Computed values

Calculations on niobium tin carbide MAX phase with MS2 yield a formation energy of -0.47 eV per atom.

Calculations on orthorhombic lithium metasilicate (Li₂SiO₃) (Cmc2₁) with PET-OMATPES (a learned potential that was trained on r2SCAN), at its own relaxed structure and not DFT's yield a formation energy of -2.75 eV per atom. In experiments on it, the formation enthalpy is -1649.5 kJ/mol (orthorhombic, 298.15 K).

With r2SCAN-L, we obtain for orthorhombic NaGe₃P₃ (Pmc2₁) a formation energy of -0.22 eV per atom.

Calculations on A15 Cr3Ga (Pm-3n) with BEEF-vdW, with its ensemble's spread yield a formation energy of 0.00 eV per atom. Experiment gives it a formation enthalpy of -47.1 kJ/mol (give or take 0.019, by high-temperature direct synthesis calorimetry).

Calculations on rhombohedral In₂Zn₂S₅ (R3m) with r2SCAN yield a formation energy of -0.79 eV per atom.

With HSE06, we obtain for hexagonal Hg₃AsS₄Br (P6₃mc) a formation energy of -0.29 eV per atom.

With r2SCAN+D3, we obtain for tetragonal Cu₂SrO₂ (I4₁/amd) a formation energy of -1.52 eV per atom.

With LDA, we obtain for NaAsS2 (P21/c) a formation energy of -0.62 eV per atom.

With BEEF-vdW, we obtain for cementite (Fe3C) (Pnma) a formation energy of 0.10 eV per atom. Measurements on it find a formation enthalpy of 25.1 kJ/mol (298 K).

Calculations on C15 LuFe2 (Fd-3m) with PBE yield a formation energy of -0.16 eV per atom.

With vdW-DF-cx, we obtain for rock-salt sodium chloride (Fm3̄m) a formation energy of -1.97 eV per atom. In experiments on it, the formation enthalpy is -411.15 kJ/mol, or -2.1307 eV/atom (halite, 298 K).

With r2SCAN-L, we obtain for monoclinic Nb₃Se₅Cl₇ (P2₁/m) a formation energy of -1.17 eV per atom.

With PBE, we obtain for chalcopyrite AgFeSe2 (I-42d) a formation energy of -0.17 eV per atom.

With B3LYP, we obtain for rhombohedral thallium bismuth sulfide (TlBiS₂) (R3̄m) a formation energy of -0.45 eV per atom.

Calculations on orthorhombic mercuric sulfate (HgSO₄) (Pmn2₁) with PBE0 yield a formation energy of -1.08 eV per atom. When HgSO4 (Pmn21) is measured, the formation enthalpy is -704 kJ/mol (orthorhombic).

With HSE06, corrected for spin-orbit coupling, we obtain for demicheleite-(Cl) (bismuth sulfochloride) (Pnma) (remark: it relaxed far from the starting structure) a formation energy of -0.57 eV per atom. In experiments on BiSCl (Pnma), the formation enthalpy is -208 kJ/mol, or -0.717 eV per atom (give or take 0.023, at 298 K, from decomposition pressures).